Task: estimate the PW91 result for rhombohedral Ti7NbC4 (R3m, no. 160).
Answer: DOS within ~0.4 eV of EF 0.568 states/eV per atom

Q: What does LDA+U give for SrMnO3 (P63/mmc) (remark: not the ground state)?
A: The magnetization M is 0.6 μB per atom.

Task: estimate the r2SCAN result for AuCu3-type ScIn3(111) (t_film = 12.9 Å) (remark: doubtful: it includes the strain energy of another functional's geometry).
Answer: γ_surf 0.6 J/m2

Q: What does PBE+D3(BJ) give for a two-dimensional (2D) nanosheet of monoclinic In2Ga2Se3Te (Pm, no. 6) (1-layer-thick film)?
A: The theoretical lowest direct bandgap is 1.172 eV.

Task: estimate the PBE result for Cu3TaSe2S2 (Cmm2).
Answer: formation energy per atom -0.6 eV per atom

Task: estimate the MACE-MPA-0 (machine-learned potential) result for rhombohedral GaAlO3 (R32, no. 155).
Answer: formation energy per atom -2.6 eV per atom

Task: estimate the SevenNet-l3i5 (machine-learned potential) result for monoclinic Au3CuSn4(100) (C2/m, no. 12) (t_film = 10.8 Å).
Answer: γ_surf 0.6 J/m2

Task: estimate the HSE06@PBE result for a V_H⁰ center in rock-salt RbH (Fm-3m, no. 225) (calculated in a cell of 32 atoms).
Answer: theoretical largest gap near EF 2.592 eV, theoretical electronic gap between occupied and empty levels 0.967 eV, total magnetic moment per cell 1 μB and maximum atom-resolved spin moment 0.014 μB
Experiment gives undoped RbH (Fm-3m) an optical gap of 4.91 eV (at an unstated temperature, by optical transmission).

Task: estimate the MACE-MPA-0 (machine-learned potential) result for cubic KIn3 (Fm-3m, no. 225).
Answer: average volume per atom 30 Å³ per atom

Task: estimate the PBE result for hexagonal NaCuAs (P6_3/mmc, no. 194).
Answer: DOS within ~0.2 eV of EF 0.646 states/eV per atom

Q: What does RPBE give for a Nb_Si⁰ center in trigonal NbSi2 (P3_212, no. 153) (27-atom supercell, Nb-rich conditions) (remark: doubtful: it includes the strain energy of another functional's geometry)?
A: The formation energy E_f is 1.4 eV.

Task: estimate the r2SCAN result for a Li_i⁰ center in monoclinic GeSnO4 (P2_1/c, no. 14) (relative to the pure elements, supercell of 36 atoms) (remark: doubtful: it includes the strain energy of another functional's geometry).
Answer: formation energy E_f -1.2 eV